Calculated properties

Mg3Rh3As (space group R-3m) by HSE06 -> calculated energy gap 0.0 eV
Y3ScSb4 (space group P2/c) by r2SCAN+rVV10 -> calculated energy gap 0.0 eV
H (space group Pa-3) by HSE06 -> calculated energy gap 11.0 eV; vs measured: H2 (solid, P63/mmc): band gap 15.0 eV (solid molecular hydrogen)
KFe(SeO4)2 (space group R-3) by r2SCAN+U -> calculated energy gap 2.8 eV
K2MgZnF6 (space group P4/mmm) by HSE06 -> calculated energy gap 7.7 eV
Nb2RhCu (space group P4/mmm) by r2SCAN -> calculated energy gap 0.0 eV
Gd6MgSi2S14 (space group P3) by HSE06 -> calculated energy gap 2.9 eV
Cu2InGaTe4 (space group I-4) by HSE06 -> calculated energy gap 1.2 eV; vs measured: Cu2InGaTe4 (alloy, I-42d): band gap 1.27 eV (film, optical absorption)
Ca3PtIn3Ge2 (space group P-62m) by r2SCAN -> calculated energy gap 0.0 eV
GaSi2HS (space group R3m) by r2SCAN+rVV10 -> calculated energy gap 1.4 eV
LiBaClF2 (space group Cmcm) by HSE06 -> calculated energy gap 7.7 eV
Ca2MgAl2Si3O12 (space group P1) by HSE06 -> calculated energy gap 6.9 eV
Cs2NpB2O7 (space group C2/c) by r2SCAN+U -> calculated energy gap 2.5 eV
Cs2CuAmBr6 (space group Fm-3m) by r2SCAN+rVV10 -> calculated energy gap 0.0 eV
K3Tl4AgCl8 (space group R-3m) by r2SCAN+rVV10 -> calculated energy gap 3.2 eV
Tl4SrU3O12 (space group Im-3m) by HSE06 -> calculated energy gap 3.3 eV
C22H30O4S2Si2 (space group P-1) by HSE06 -> calculated energy gap 3.2 eV
(NO2)RuF6 (space group Cmmm) by r2SCAN+rVV10 -> calculated energy gap 2.2 eV
NaUO2Br2 (space group Amm2) by HSE06 -> calculated energy gap 3.7 eV
KCaBO3 (space group P6_3/mmc) by r2SCAN -> calculated energy gap 4.1 eV
ZrOs2 (space group P6_3/mmc) by HSE06 -> calculated energy gap 0.0 eV; vs measured: band gap 0 eV (C14, a metal, no gap)
KCuI2Br6 (space group P-1) by HSE06 -> calculated energy gap 0.5 eV
K2PtCl4F2 (space group I4/mmm) by HSE06 -> calculated energy gap 3.3 eV
Ca3AlAs3 (space group Cmce) by HSE06 -> calculated energy gap 1.6 eV